DFT results

According to DFT-HSE06, RbCuZrTeS2 in No. 63 has a computed VBM–CBM gap of 0.37 eV. According to r²SCAN+U, BiFePaO5 in No. 15 has a computed VBM–CBM gap of 1.75 eV. According to DFT-HSE06, Fr2SeCl4 in I4/mmm has a computed VBM–CBM gap of 3.47 eV. According to DFT-HSE06, Rb3SmTm2S6 in C2/m (remark: 4f levels left out) has a computed VBM–CBM gap of 3.20 eV. At the DFT-HSE06 level, NbFeRuGa in No. 216 shows a computed VBM–CBM gap of 0.00 eV. According to DFT-HSE06, Sr3LaRhO6 in No. 167 has a computed VBM–CBM gap of 3.75 eV. At the r²SCAN+rVV10 level, RbUTiTe5 in Pmma shows a computed VBM–CBM gap of 0.00 eV. At the DFT-HSE06 level, Ba3CoScO6 in No. 167 shows a computed VBM–CBM gap of 4.45 eV. According to DFT-HSE06, C12H32N2O9 in No. 5 has a computed VBM–CBM gap of 6.78 eV. According to DFT-HSE06, CsSeH in No. 11 has a computed VBM–CBM gap of 3.41 eV. At the DFT-HSE06 level, NZP-type RbZr2(PO4)3 shows a computed VBM–CBM gap of 6.33 eV. At the DFT-HSE06 level, Yb3Os2O10 in No. 12 shows a computed VBM–CBM gap of 1.01 eV. At the DFT-HSE06 level, BaB2O4 in R3c shows a computed VBM–CBM gap of 6.61 eV. Experimentally, it has a band gap of 6.2 eV (direct). According to r²SCAN+rVV10, K3Pr2HoTe6 in No. 12 (remark: 4f levels left out) has a computed VBM–CBM gap of 1.52 eV. At the DFT-r2SCAN level, K2Zn3S4 in No. 72 shows a computed VBM–CBM gap of 3.24 eV. When K2Zn3S4 (P2/c) is measured, the band gap is 3.7 eV (powder, diffuse reflectance). According to r²SCAN+U+rVV10, Na2Cu(CO3)2·3H2O in P21/c has a computed VBM–CBM gap of 2.23 eV. According to DFT-HSE06, C10H8N4O6V in P21 has a computed VBM–CBM gap of 3.10 eV. According to DFT-r2SCAN, Na2AuGa3 in No. 8 has a computed VBM–CBM gap of 0.00 eV. At the DFT-HSE06 level, LiBaPuTe3 in No. 63 shows a computed VBM–CBM gap of 1.65 eV. According to DFT-HSE06, Ge3Ir2Te3 in No. 148 has a computed VBM–CBM gap of 1.25 eV. At the DFT-HSE06 level, Mn2TeSe2 in No. 71 shows a computed VBM–CBM gap of 0.00 eV. According to DFT-HSE06, Fr2NpBr6 in No. 225 has a computed VBM–CBM gap of 3.26 eV. According to DFT-HSE06, AgInSbS4 in Imma has a computed VBM–CBM gap of 0.00 eV. At the DFT-HSE06 level, LaNiIO6 in No. 149 shows a computed VBM–CBM gap of 3.94 eV.